Simulation summary

Y2PdGe in Amm2, no. 38 | DFT-r2SCAN | electronic DOS in a window of about ±0.2 eV centered on the Fermi energy: 0.431 states/eV per atom | Fermi velocity averaged over the Fermi surface: 3.799 10⁵ m/s | free-carrier plasma energy averaged over all directions: 2.802 eV | direction-averaged resistivity scaling figure of merit (ρ0λ): 27.77 10⁻¹⁶ Ω m²
W4NbC5 in Amm2, no. 38 | DFT-PBEsol | electronic DOS in a window of about ±0.2 eV centered on the Fermi energy: 0.335 states/eV per atom | Hill shear modulus: 248.2 GPa | aggregate Young's modulus Y (VRH): 611.9 GPa | isotropic Poisson ratio (VRH): 0.233 | longitudinal sound speed in the polycrystalline material: 7.112 km/s | polycrystalline transverse sound velocity: 4.198 km/s
TaIr2Cu in I4/mmm, no. 139 | DFT-r2SCAN | electronic DOS in a window of about ±0.2 eV centered on the Fermi energy: 0.478 states/eV per atom | Fermi velocity averaged over the Fermi surface: 5.708 10⁵ m/s | free-carrier plasma energy averaged over all directions: 5.754 eV | Drude plasma frequency for light polarized in the basal plane: 4.768 eV | Drude ħω_p (c-axis component): 7.339 eV | direction-averaged resistivity scaling figure of merit (ρ0λ): 9.841 10⁻¹⁶ Ω m²
ZrTiAu in I4mm, no. 107 | DFT (LDA) (remark: doubtful: the average over energy may be far from the value at the Fermi level itself, and can even change the other way) | electronic DOS in a window of about ±0.2 eV centered on the Fermi energy: 0.644 states/eV per atom
HfTiGeSi3 in C2 | DFT (LDA) | electronic DOS in a window of about ±0.2 eV centered on the Fermi energy: 0.332 states/eV per atom
Hf2V2N3 in Imm2 | DFT-r2SCAN | electronic DOS in a window of about ±0.2 eV centered on the Fermi energy: 0.538 states/eV per atom
Ag2CuBiO4 in P1, no. 1 | DFT-r2SCAN | electronic DOS in a window of about ±0.2 eV centered on the Fermi energy: 0.430 states/eV per atom
Ag4Li2InGa in P4/mmm, no. 123 | DFT-PBEsol | electronic DOS in a window of about ±0.2 eV centered on the Fermi energy: 0.278 states/eV per atom | Hill shear modulus: 28.38 GPa | aggregate Young's modulus Y (VRH): 76.04 GPa | isotropic Poisson ratio (VRH): 0.340 | longitudinal sound speed in the polycrystalline material: 3.809 km/s | polycrystalline transverse sound velocity: 1.877 km/s
InGa3TiSb5 in R3m, no. 160 | TASK | electronic DOS in a window of about ±0.2 eV centered on the Fermi energy: 0.208 states/eV per atom | spin polarisation near the Fermi level: 91.56 % | maximum local spin moment: 1.089 μ_B
Nb5Cr in Cmmm, no. 65, P = 10 GPa | HISS | electronic DOS in a window of about ±0.2 eV centered on the Fermi energy: 0.853 states/eV per atom
BiAlPAs in P-4m2, on the lattice of TlAlPAs | SCAN | electronic DOS in a window of about ±0.2 eV centered on the Fermi energy: 0.172 states/eV per atom
SrAgLiSi2 in I-4m2, no. 119, in the SrAgCuSi2 lattice | DFT (LDA) | electronic DOS in a window of about ±0.2 eV centered on the Fermi energy: 0.341 states/eV per atom
VPtSi in P6_3/mmc, no. 194 | TM | electronic DOS in a window of about ±0.2 eV centered on the Fermi energy: 1.043 states/eV per atom | spin polarisation near the Fermi level: 41.47 % | maximum local spin moment: 0.784 μ_B
BaSrPtCl in P2_1/m, no. 11 | DFT-r2SCAN | electronic DOS in a window of about ±0.2 eV centered on the Fermi energy: 0.381 states/eV per atom
Mo2SnC in P-6m2, no. 187, in the Mo2GaC lattice | DFT-HSE06 | electronic DOS in a window of about ±0.2 eV centered on the Fermi energy: 0.577 states/eV per atom | Fermi velocity averaged over the Fermi surface: 5.515 10⁵ m/s
Ir7Ga in Fm-3m, no. 225 | HSEsol | electronic DOS in a window of about ±0.2 eV centered on the Fermi energy: 0.724 states/eV per atom
HfTa2S5Se in P3m1, no. 156 | DFT (LDA) | electronic DOS in a window of about ±0.2 eV centered on the Fermi energy: 0.443 states/eV per atom
Ba2SrNa in P4mm, on the lattice of Ba2SrCa | DFT-r2SCAN | electronic DOS in a window of about ±0.2 eV centered on the Fermi energy: 1.216 states/eV per atom | Fermi velocity averaged over the Fermi surface: 2.863 10⁵ m/s | free-carrier plasma energy averaged over all directions: 2.495 eV | Drude plasma frequency for light polarized in the basal plane: 2.688 eV | Drude ħω_p (c-axis component): 2.054 eV | direction-averaged resistivity scaling figure of merit (ρ0λ): 27.72 10⁻¹⁶ Ω m²
LaAuZn2Si in Imm2, no. 44 | DFT-PBEsol | electronic DOS in a window of about ±0.2 eV centered on the Fermi energy: 0.355 states/eV per atom | Hill shear modulus: 49.34 GPa | aggregate Young's modulus Y (VRH): 127.4 GPa | free-carrier plasma energy averaged over all directions: 4.809 eV | direction-averaged resistivity scaling figure of merit (ρ0λ): 15.27 10⁻¹⁶ Ω m² | isotropic Poisson ratio (VRH): 0.291
PbGeSi6 in Cm, no. 8 | optB86b-vdW | electronic DOS in a window of about ±0.2 eV centered on the Fermi energy: 0.049 states/eV per atom
V4CN3 in Pmm2, no. 25, in the Ta4CN3 lattice | DFT-HSE06 | electronic DOS in a window of about ±0.2 eV centered on the Fermi energy: 0.554 states/eV per atom
B2 NiAl | DFT-r2SCAN | electronic DOS in a window of about ±0.2 eV centered on the Fermi energy: 0.402 states/eV per atom | Fermi velocity averaged over the Fermi surface: 7.181 10⁵ m/s | Hill shear modulus: 84.63 GPa | aggregate Young's modulus Y (VRH): 220.3 GPa | C11: 240.6 GPa | C12: 157.3 GPa; vs observed: shear modulus = 70 GPa (single crystal, aggregate average of measured single-crystal constants), Young's modulus = 206 GPa (B2), C11 = 212 GPa (B2, single crystal, 298 K), C12 = 137 GPa
La2Y2Pt2O in I4/mmm, no. 139 | LAK (remark: doubtful: the average over energy may be far from the value at the Fermi level itself, and can even change the other way) | electronic DOS in a window of about ±0.2 eV centered on the Fermi energy: 0.688 states/eV per atom
In3S2 in R-3m, no. 166 | rev-vdW-DF2 | electronic DOS in a window of about ±0.2 eV centered on the Fermi energy: 0.206 states/eV per atom
AgCuMn2O4 in P-6m2 | SCAN+rVV10 (remark: not the ground state) | electronic DOS in a window of about ±0.2 eV centered on the Fermi energy: 0.409 states/eV per atom | spin polarisation near the Fermi level: 100 % | maximum local spin moment: 3.808 μ_B
LaYGaSn in Amm2, no. 38 | DFT-PBEsol | electronic DOS in a window of about ±0.2 eV centered on the Fermi energy: 0.837 states/eV per atom | Fermi velocity averaged over the Fermi surface: 2.655 10⁵ m/s | Hill shear modulus: 37.99 GPa | aggregate Young's modulus Y (VRH): 95.35 GPa | free-carrier plasma energy averaged over all directions: 2.820 eV | direction-averaged resistivity scaling figure of merit (ρ0λ): 20.20 10⁻¹⁶ Ω m²
Ti2MoSb in P4/mmm, no. 123 | DFT-HSE06 | electronic DOS in a window of about ±0.2 eV centered on the Fermi energy: 0.548 states/eV per atom | Fermi velocity averaged over the Fermi surface: 4.403 10⁵ m/s
Au2InSn2Sb in P-4m2 | DFT-HSE06 | electronic DOS in a window of about ±0.2 eV centered on the Fermi energy: 0.370 states/eV per atom
BaPdP2 in Cmcm | DFT-PBEsol | electronic DOS in a window of about ±0.2 eV centered on the Fermi energy: 0.341 states/eV per atom
CdYAuGa in F-43m, no. 216 | rSCAN (remark: doubtful) | electronic DOS in a window of about ±0.2 eV centered on the Fermi energy: 0.336 states/eV per atom | Fermi velocity averaged over the Fermi surface: 8.603 10⁵ m/s
Zr2Zn3Ge in Pmm2, no. 25 | DFT-PBEsol | electronic DOS in a window of about ±0.2 eV centered on the Fermi energy: 0.419 states/eV per atom
In2AlGaS4 in I-42m, no. 121 | DFT (LDA) | electronic DOS in a window of about ±0.2 eV centered on the Fermi energy: 0.058 states/eV per atom